DFT results

At the r2SCAN level, silver (+3% shear, axes [001] and [110]) shows a resistivity ρ at 300 K of 2 micro-ohm cm. As measured, unstrained Ag (cubic, Fm-3m) has a resistivity of 1.59 μΩ cm (293 K).
According to PBEsol, fluorite-type platinum dialuminide (+4.5% (110) biaxial strain, out-of-plane dimension fixed) has a resistivity ρ at 300 K of 8 micro-ohm cm.
At the r2SCAN level, AlB2-type yttrium diboride (P6/mmm, hexagonal) shows a resistivity ρ at 300 K of 15 micro-ohm cm. When it is measured, the resistivity is 39 μΩ cm (298 K).
At the r2SCAN level, CoCuAl2 (Fm-3m) shows a resistivity ρ at 300 K of 10 micro-ohm cm.
According to PBEsol, Ta2Si (I4/mcm) has a resistivity ρ at 300 K of 37 micro-ohm cm. Experiment gives Ta2Si (I4/mcm) a resistivity of 124 μΩ cm (293 K).
At the PBEsol level, MgAlSi (P4/nmm, tetragonal) (lattice parameters set to NaAlSi values) (remark: doubtful) shows a resistivity ρ at 300 K of 20 micro-ohm cm.
According to PBEsol, B2 ruthenium aluminide (-3% (001) biaxial strain, out-of-plane dimension fixed) has a resistivity ρ at 300 K of 6 micro-ohm cm. When unstrained RuAl (Pm-3m) is measured, the resistivity is 14.3 μΩ cm (polycrystal, 300 K, van der Pauw).
According to PBEsol, Ti2InC (P63/mmc, hexagonal) ((0001) in-plane biaxial strain of -1%) has a resistivity ρ at 300 K of 11 micro-ohm cm. In experiments on unstrained Ti2InC (P63/mmc), the resistivity is 20 μΩ cm (300 K).
At the PBEsol level, fcc Ca (Fm-3m) (+2% biaxial strain in the (111) plane, other dimensions held) shows a resistivity ρ at 300 K of 9 micro-ohm cm. Experiment gives unstrained Ca (FCC, Fm-3m) a resistivity of 3.4 μΩ cm (298 K).
According to PBEsol, AlB2-type zirconium diboride ((11-20) in-plane biaxial strain of -2.4%) has a resistivity ρ at 300 K of 4 micro-ohm cm. As measured, unstrained ZrB2 (AlB2 type, P6/mmm) has a resistivity of 9.2 μΩ cm (293 K).
At the PBEsol level, hexagonal magnesium diboride (uniaxial strain ∥ [11-20]: -0.5%) shows a resistivity ρ at 300 K of 6 micro-ohm cm. Experiment gives unstrained MgB2 (P6/mmm) a resistivity of 16 μΩ cm (single crystal, 270 K, approximate).
According to PBEsol, WTiN (R3m, rhombohedral) (lattice parameters set to WMoN values) has a resistivity ρ at 300 K of 41 micro-ohm cm.
At the PBEsol level, potassium (Im-3m, cubic) ((110) in-plane biaxial strain of -0.8%) shows a resistivity ρ at 300 K of 6 micro-ohm cm. Measurements on unstrained K (Im-3m) find a resistivity of 7.19 μΩ cm (293 K).
According to PBEsol, hcp yttrium (P63/mmc, hexagonal) (+1.5% (0001) biaxial strain, out-of-plane dimension fixed) has a resistivity ρ at 300 K of 47 micro-ohm cm. In the lab, unstrained Y (P63/mmc) shows a resistivity of 55.6 μΩ cm (298 K, electrical conductivity).
According to r2SCAN, WTiC2 (P-6m2, hexagonal) (lattice parameters set to WMoC2 values) has a resistivity ρ at 300 K of 76 micro-ohm cm.
According to r2SCAN, palladium (-3% (001) biaxial strain, out-of-plane dimension fixed) has a resistivity ρ at 300 K of 8 micro-ohm cm. In experiments on unstrained Pd (Fm-3m), the resistivity is 10.8 μΩ cm (293 K).
According to r2SCAN, NbP (P-6m2) (remark: doubtful) has a resistivity ρ at 300 K of 23 micro-ohm cm. Experimentally, NbP (I41md) has a resistivity of 73 μΩ cm (300 K).
At the r2SCAN level, AuCu3-type LaPd3 shows a resistivity ρ at 300 K of 8 micro-ohm cm.
According to r2SCAN, B2 RhAl (Pm-3m) has a resistivity ρ at 300 K of 4 micro-ohm cm.
At the PBEsol level, rock-salt LaTe (Fm-3m) (-1.5% biaxial strain in the (111) plane) shows a resistivity ρ at 300 K of 22 micro-ohm cm. In experiments on unstrained LaTe (NaCl type, Fm-3m), the resistivity is 50 μΩ cm.
According to r2SCAN, C15 SrPt2 has a resistivity ρ at 300 K of 27 micro-ohm cm.
At the r2SCAN level, CsCl-type ScAg shows a resistivity ρ at 300 K of 19 micro-ohm cm.
According to PBEsol, hexagonal tantalum diboride (uniaxial strain ∥ [11-20]: -2.4%) has a resistivity ρ at 300 K of 9 micro-ohm cm. As measured, unstrained TaB2 (hexagonal, P6/mmm) has a resistivity of 37 μΩ cm.
At the PBEsol level, ordered Ta0.5Nb0.5N (P-3m1, trigonal) shows a resistivity ρ at 300 K of 19 micro-ohm cm.